Calculated properties

With AM05, we obtain for the (110) face of LAH (LiAlH4) (space group P-43m) (11.3 Å slab) an IP of 6.87 eV. With HSEsol, we obtain for the (11-20) surface of ZnSiN2 (space group P3m1) (4.6 Å film) an IP of 6.36 eV. With HSE06@PBE, we obtain for a sheet of Cd2AsPSe6 (space group R3) (4 layers) an IP of 6.39 eV. Calculations on the (010) surface of cotunnite-type CaH2 (space group Pnma) (8.9 Å film) with PBEsol yield an IP of 4.46 eV. With PBE+D3(BJ), we obtain for a sheet of SiSSe (space group P3m1) (1 layer) (remark: doubtful) an IP of 5.89 eV. Calculations on In4O3Te3(010) (space group Cm) (8.3 Å slab) with PBEsol yield an IP of 5.49 eV. With PBE, we obtain for a (010)-oriented film of cadmium orthostannate (Cd2SnO4) (about 10 Å thick, with zinc in place of the outermost cadmium) an IP of 6.79 eV. Calculations on an isolated sheet of zirconium nitride chloride (ZrNCl) with AM05 yield an IP of 6.59 eV. Calculations on the (110) surface of MgO (space group Fm-3m) (14.9 Å film) with PBE yield an IP of 4.34 eV. Experimentally, MgO (Fm-3m) has an ionisation energy of 6.7 eV (MIES). With PBE, we obtain for InSc2N3(100) (space group C2/m) (20.4 Å slab) an IP of 3.94 eV. Calculations on the (110) surface of zinc-blende GaAs (space group F-43m) (4.0 Å film) with r2SCAN yield an IP of 5.51 eV. Experiment gives it an ionisation energy of 5.47 eV ((110) face). With HSE06@PBE, we obtain for an isolated sheet of ordered InSe0.75S0.25 (remark: doubtful) an IP of 6.47 eV. Calculations on ordered Hf0.5Ti0.5O2(100) (space group I-4m2) (5.8 Å slab) with PBEsol+U yield an IP of 6.54 eV. With PBEsol, we obtain for ordered Hf0.5Ti0.5S2(010) (space group Cmmm) (16.8 Å slab) an IP of 6.16 eV. Calculations on a (0001)-oriented film of yttrium(III) oxide (Y2O3) (about 10 Å thick, with gallium in place of the outermost yttrium) with PBEsol yield an IP of 6.44 eV. Calculations on monoclinic zirconium oxide(001) (space group P2_1/c) (10.6 Å slab) with HSE06@PBE yield an IP of 8.37 eV.